CuInSeS in Cc, No. 9
functional: PBE0-1/3
volume: 23.0 Å3/atom

BaCa$_2$Zn$_{11}$ in Immm, No. 71
functional: vdW-DF-cx
volume: 18.6 Å3/atom

CuAgCdGeSe$_2$Te$_2$ in P1, No. 1
functional: DFT (r2SCAN)
volume: 27.4 Å3/atom

Bi$_2$SSe$_2$ in Pnma, No. 62
functional: PET-MAD-S 1.6 (machine-learned potential)
volume: 28.2 Å3/atom

PbCdSn$_2$Te$_4$ in Pmmm, No. 47
functional: DFT (PBEsol)
volume: 30.6 Å3/atom

HfCrAl4 in Pmma
functional: MACE-MPA-0 (machine-learned potential)
volume: 16.4 Å3/atom

Ag$_4$AlGa in Pm, No. 6
functional: DFT (PBEsol)
volume: 16.2 Å3/atom

Zr$_3$NbTa$_2$Au$_4$ in Amm2, No. 38
functional: DFT (r2SCAN)
volume: 19.0 Å3/atom

AgCuAl$_2$Te$_4$ in I-42m, No. 121
functional: DFT (r2SCAN)
volume: 29.0 Å3/atom

BiSbS2I2 in Pmn21
functional: PET-OMat-S+D3(BJ) (machine-learned potential)
volume: 29.3 Å3/atom

NaAgGaBO$_4$ in I-4, No. 82
functional: HSE03
volume: 11.0 Å3/atom

SrLaAu$_3$ in Cmcm, No. 63
functional: PET-MAD-S 1.6 (machine-learned potential)
volume: 26.8 Å3/atom

Sr$_6$SiSn$_2$ in P-62m, No. 189
functional: DFT (PBEsol)
volume: 35.4 Å3/atom

BaPd$_5$Ga$_2$ in Immm, No. 71
functional: DFT (r2SCAN)
volume: 18.5 Å3/atom

ZrCuGa in P-6m2
functional: DFT (r2SCAN)
volume: 16.5 Å3/atom

Ti$_6$Ir$_5$ in Cmmm, No. 65
functional: DFT (r2SCAN)
volume: 15.7 Å3/atom

La$_2$Ir$_3$Hg in R-3m, No. 166
functional: DFT (r2SCAN)
volume: 20.2 Å3/atom

Ni$_6$Zn$_2$N in Fm-3m, No. 225
functional: PET-OMat-S (machine-learned potential)
volume: 10.8 Å3/atom

cubic GeTe in Fm-3m
functional: vdW-DF3-opt2
volume: 26.7 Å3/atom
lab value: volume 27.27 Å³/atom (diffraction)

RhPt$_2$Zn in I4/mmm, No. 139
functional: PET-OMat-S (machine-learned potential)
volume: 14.8 Å3/atom

Zr$_3$TiCo$_2$Ge$_2$ in Pm, No. 6
functional: DFT (r2SCAN)
volume: 17.0 Å3/atom

MgZrNi$_2$Bi$_2$ in I-42d, No. 122
functional: DFT (PBEsol)
volume: 19.7 Å3/atom

HfAuIn in P-6m2, No. 187
functional: MACE-MPA-0 (machine-learned potential)
volume: 20.2 Å3/atom

FeGe$_3$ in P-1, No. 2
functional: DFT (PBEsol)
volume: 15.3 Å3/atom

Zn$_2$GeTe$_4$ in I-42m, No. 121
functional: PET-OMAD-S (machine-learned potential)
volume: 29.7 Å3/atom

Ca$_4$MgTeS$_4$ in Immm, No. 71
functional: DFT (PBEsol)
volume: 23.1 Å3/atom

La2FeAlC in P4/mmm
functional: DFT (PBEsol)
volume: 20.6 Å3/atom

Cu$_2$ZrTe$_3$ in C2/m, No. 12
functional: r2SCAN+D3(BJ)
volume: 24.7 Å3/atom

CsClF$_6$ in R-3, No. 148
functional: DFT (r2SCAN)
volume: 16.9 Å3/atom

SrTl2P2 in C2/m
functional: DFT (PBEsol)
volume: 27.0 Å3/atom

CaZn$_2$AlSn in F222, No. 22
functional: MACE-MPA-0 (machine-learned potential)
volume: 21.2 Å3/atom

ZnCdSn$_6$Te$_8$ in I4/mmm, No. 139
functional: PET-MAD-S 1.6 (machine-learned potential)
volume: 30.9 Å3/atom